| Compound | Space group | System | Method | Remark | Result | experimental value |
|---|---|---|---|---|---|---|
| rock salt Al0.75Sc0.25N with P on 8.33% of the anion sites | - | fully relaxed Al36Sc12P4N44 supercell, one special quasi-random structure | r2SCAN+rVV10 | not checked against measurements | a 4.296 Å | - |
| SrO/BaO superlattice (rock salt, (001) orientation) | - | alternating 3 and 1 cation layers, zero stress, space group P4/mmm, pseudocubic axes with a ≤ b | DFT-LDA | not checked against measurements | lattice constant a 5.178 Å; unit-cell edge length b 5.178 Å; unit-cell dimension c 5.172 Å; V_cell/Z 34.67 Å^3 | - |
| IrIn2 | Fddd | axes a < b < c | DFT (r2SCAN) | - | lattice constant a 5.357 Å; cell parameter along the b axis 9.912 Å; cell length c 18.066 Å | - |
| beta-BW | - | - | DFT (PBEsol) | - | lattice constant a 3.153 Å; cell parameter along the b axis 8.4454 Å; cell length c 3.0835 Å | a = 3.135, b = 8.454, c = 3.066 Å (on the paper's own axes) |
| wurtzite ZnO with Mg on 4.17% of the cation sites | - | stress-free, one quasi-random Zn46Mg2O48 cell | hybrid DFT (HSE06) | not checked against measurements | a 3.250 Å; cell length c 5.217 Å | - |
| h-BN-like ZnO with 2.08% Ti and 2.08% compensating vacancies on the cation sublattice, constrained to be planar | - | fully relaxed Zn46TiO48 supercell, one special quasi-random structure | DFT (PBEsol) | not checked against measurements | a 3.412 Å; cell length c 4.485 Å | - |
| wurtzite Al0.75Sc0.25N alloyed with Zn and Hf at 4.17% and 4.17% of the cation sites, respectively | - | fully relaxed Al32Sc12Hf2Zn2N48 supercell, one special quasi-random structure | DFT-LDA | not checked against measurements | a 3.230 Å; cell length c 4.949 Å | - |
| sphalerite-type Al0.67Sc0.33N with In occupying 16.7% of the cation sublattice | - | fully relaxed Al24Sc16In8N48 supercell, one special quasi-random structure | r2SCAN+rVV10 | not checked against measurements | a 4.630 Å | - |
| cubic AlRu | Pm-3m, cubic | P = 8 GPa, hydrostatic and constant | RPBE | - | lattice constant a 2.982 Å | AlRu (Pm-3m) at ambient pressure: a = 2.992 Å (diffraction) |
| polar orthorhombic (Pca21) Hf0.5Zr0.5O2 with Ga on 6.25% of the cation sites and Ta on 6.25% of the cation sites | - | stress-free, one quasi-random Hf14Zr14Ga2Ta2O64 cell | DFT-LDA | not checked against measurements | a 5.196 Å; cell parameter b 4.969 Å; cell length c 4.997 Å | - |
| zirconium-alloyed rutile TiO2 containing 1 Zr in place of Ti per 8 formula units | - | fully strained (101) epi film on IrO2, SG P-1, ideal rutile a, b, c axes | r2SCAN+rVV10 | not checked against measurements; for one orientation of the dopants | lattice constant a 4.648 Å; unit-cell edge length b 4.474 Å; unit-cell dimension c 3.005 Å; V_cell/Z 31.24 Å^3; maximum deviation from 90° of the angles between lattice vectors 1.3 degrees | - |
| rocksalt (RS) Al0.67Sc0.33N supercell with substitutional doping of 8.33 Be per 100 cations and 8.33 O per 100 anions | - | fully relaxed Al28Sc16Be4N44O4 supercell, one special quasi-random structure | DFT-LDA | not checked against measurements | a 4.171 Å | - |
| cubic LiPt7 | Fm-3m, cubic | - | RPBE | - | lattice constant a 7.9043 Å | a = 7.725 Å (diffraction) |
| ZB GaN containing 4.17% magnesium and 4.17% silicon (cation basis) | - | fully relaxed Ga44Mg2Si2N48 supercell, one special quasi-random structure | DFT (PBEsol) | not checked against measurements | a 4.492 Å | - |
| ZB AlN containing 16.7% boron and 16.7% yttrium (cation basis) | - | fully relaxed Al32B8Y8N48 supercell, one special quasi-random structure | DFT (PBEsol) | not checked against measurements | a 4.415 Å | - |
| anatase polymorph of TiO2 with substitution of 1 Ti by Gd and 1 O by F in every 8 formula units | - | energetically most favorable arrangement found, no external stress, Cm space group, axes of the anatase parent cell with a ≤ b | DFT-LDA | not checked against measurements | lattice constant a 3.741 Å; unit-cell edge length b 3.770 Å; unit-cell dimension c 10.026 Å; V_cell/Z 35.35 Å^3; maximum deviation from 90° of the angles between lattice vectors 1.0 degrees | - |
| silicon-alloyed rutile TiO2 containing 1 Si in place of Ti per 8 formula units | - | coherent (110) epilayer on RuO2, space group P1, axes referred to the ideal rutile cell, a ≤ b | DFT-LDA | not checked against measurements; for one orientation of the dopants | lattice constant a 4.423 Å; unit-cell edge length b 4.424 Å; unit-cell dimension c 3.077 Å; V_cell/Z 30.11 Å^3; maximum deviation from 90° of the angles between lattice vectors 0.2 degrees | - |
| polar orthorhombic (Pca21) HfO2 with Ce on 6.25% of the cation sites, with the dopants filling adjacent cation planes in turn, normal to the polar phase's b axis | - | stress-free, Hf30Ce2O64 cell | DFT (r2SCAN) | - | a 5.269 Å; cell parameter b 5.059 Å; cell length c 5.087 Å | - |
| AlN in the flat-layer P6_3/mmc-type hexagonal structure (planarity imposed), with Ca on 8.33% and Si on 8.33% of cation sites | - | epitaxially strained to the (0001) plane of the wurtzite phase at -3% biaxial strain, single Al40Ca4Si4N48 SQS | DFT (PBEsol) | not checked against measurements | a 3.054 Å; cell length c 5.483 Å | - |
| wz-Al0.75Sc0.25N with a cation-site In concentration of 12.5% | - | fully relaxed Al30Sc12In6N48 supercell, one special quasi-random structure | DFT (PBEsol) | not checked against measurements | a 3.270 Å; cell length c 5.110 Å | - |
| tetragonal Ga2MgSc2 | P4/mbm, tetragonal | - | DFT (r2SCAN) | - | lattice constant a 7.140 Å; cell length c 3.902 Å | a = 7.158, c = 3.917 Å (293 K, diffraction) |
| wz-AlN with a cation-site In concentration of 16.7% | - | (0001) film, -3% epitaxial strain, one Al40In8N48 SQS supercell | DFT (r2SCAN) | not checked against measurements | a 3.081 Å; cell length c 5.194 Å | - |
| h-BN-like Al0.67Sc0.33N with 18.8% Hf and 6.25% compensating vacancies on the cation sublattice, constrained to be planar | - | fully relaxed Al20Sc16Hf9N48 supercell, one special quasi-random structure | DFT-LDA | not checked against measurements | a 3.502 Å; cell length c 4.338 Å | - |
| GaN, layered hexagonal, buckling suppressed by constraint, Sc dopant on 50% of cation sites | - | epitaxially strained to the (0001) plane of the wurtzite phase at +3% biaxial strain, single Ga24Sc24N48 SQS | r2SCAN+rVV10 | not checked against measurements | a 3.484 Å; cell length c 4.551 Å | - |